DFT results

We ran PBEsol on Al₅As₄Sb (R3m, rhombohedral) and found that its theoretical electronic band gap is 0.61 eV.

When Na₂InScO₄ (P3̄m1, trigonal) is calculated with PBE (remark: doubtful), the directionally averaged hole effective mass (harmonic mean) is 1.329 m_0.

When FePtNi₆ (P4/mmm, tetragonal) (-1.5% biaxial strain in the (001) plane) is calculated with PBEsol, the strain component in the direction normal to (001) is 1.744 %.

When Pt3Fe (P4/mmm) is calculated with PBE, the cell volume per atom is 14.9 Å3/atom. When Pt3Fe (Pm-3m) is measured, the volume is 14.42 Å³/atom (diffraction).

When Cd₄SiS₆ (Cc, monoclinic) (+1.5% shear strain between [010] and [001]) is calculated with PET-OMat-S (machine-learned potential), the elastic strain energy is 0.333 meV atom⁻¹ and the shear stress is 0.288 GPa.

We ran PBE on Cu (Fm-3m) (-3% biaxial strain in the (110) plane) and found that its calculated density is 9.044 g/cm3, its mean nearest-neighbour distance is 2.491 Å, its minimum first-shell coordination distance d_min of Cu is 2.491 Å, its d_max from Cu to its first coordination shell is 2.659 Å and its strain component in the direction normal to (110) is 3.542 %. When unstrained Cu (Fm-3m) is measured, the density is 8.93 g/cm³ (wire).

We ran PBE+D3(BJ) on Sb2Se2Te (R-3m) (-0.5% uniaxial strain along [1-100]) and found that its cell volume per atom is 27.8 Å3/atom. In experiments on unstrained Sb2Se2Te (R3m), the volume is 28.79 Å³/atom (diffraction).

We ran MACE-MPA-0 (machine-learned potential) on HfTaNb₂N₄ (R3̄m, rhombohedral) and found that its polycrystalline shear modulus in the Voigt-Reuss-Hill approximation is 79.24 GPa, its VRH Young's modulus is 219.7 GPa, its elastic modulus C11 is 438.1 GPa, its elastic modulus C12 is 237.5 GPa, its elastic modulus C13 is 299.1 GPa and its elastic modulus C33 is 346.7 GPa.

We ran PBEsol on W₂MoO₉ (Cmmm, orthorhombic) (+2.25% shear strain between [010] and [100]) and found that its elastic strain energy is 3.404 meV atom⁻¹ and its shear stress is 3.210 GPa.

We ran PBE on CuGaSi (P4/nmm) (-4.5% biaxial strain in the (001) plane) (remark: doubtful) and found that its elastic strain energy is 15.02 meV atom⁻¹.

We ran r2SCAN on GaAlN2 (R3m) (+3% biaxial strain in the (11-20) plane) and found that its theoretical electronic band gap is 2.64 eV.

When Ba₂ZrTiO₆ (P4mm, tetragonal) (started as P4mm) is calculated with PBEsol, the unit cell dimension a is 5.747 Å, the unit-cell parameter c is 4.180 Å, the calculated density is 6.130 g/cm3, the mean nearest-neighbour distance is 2.139 Å and the minimum pair distance r_min around Ti sites is 1.809 Å.

When Mg₄SnSiO₈ (P2/m, monoclinic) (at 12 GPa) is calculated with HSE06@PBE, the theoretical min. direct gap is 5.644 eV.

When TiTa₅Ru₆ (P2/m, monoclinic) (-1% biaxial strain in the (010) plane) is calculated with r2SCAN, the cell volume per atom is 15.4 Å3/atom.

When Ir₂GeSi₂ (I4/mmm, tetragonal) (+2.25% biaxial strain in the (001) plane) is calculated with PBEsol, the cell volume per atom is 16.2 Å3/atom.

We ran r2SCAN on TiPtZn₂ (Fm3̄m, cubic) and found that its average v_F is 2.190 10⁵ m/s.